intermetallic CoNiCu in C2, under biaxial strain of -4.5% in the (010) plane by AM05 => magnetic moment 0.69 μB/atom
Sn4Ge9Si3 in P3m1 by r2SCAN => lattice parameter a 4.135 Å, unit-cell edge length c 27.19 Å, D_calc 5.003 g/cc, ⟨dNN⟩ 2.486 Å
Sn2CdHgTe4 in Cm by PBEsol => calculated electronic band gap 0.40 eV
alpha-GaAsO4 in P3_121, under biaxial strain of +1.5% in the (11-20) plane by PBE => average volume per atom 14.9 Å³/atom [measured: unstrained GaAsO4 (P3121): volume 13.63 Å³/atom (293 K, diffraction)]
SnSSe, sheet by HSE06@PBE => calculated electronic band gap 1.65 eV
Nb2CN in R-3m, uniaxial ε_[0001] = +1.6%, ε⊥ = 0 by WC => N(E) within ~0.2 eV of EF 0.314 states/eV per atom, avg. Fermi velocity vF 7.166 10⁵ m/s
CrB-type HfAl by PBE => N(E) within ~0.2 eV of EF 0.557 states/eV per atom, avg. Fermi velocity vF 4.946 10⁵ m/s
cadmium mercury telluride (Cd4HgTe5) in Imm2, +0.5% [100] uniaxial strain by SCAN => calculated electronic band gap 0.49 eV [measured: unstrained Cd4HgTe5 (alloy, F-43m): band gap 1.05 eV (300 K, optical transmission)]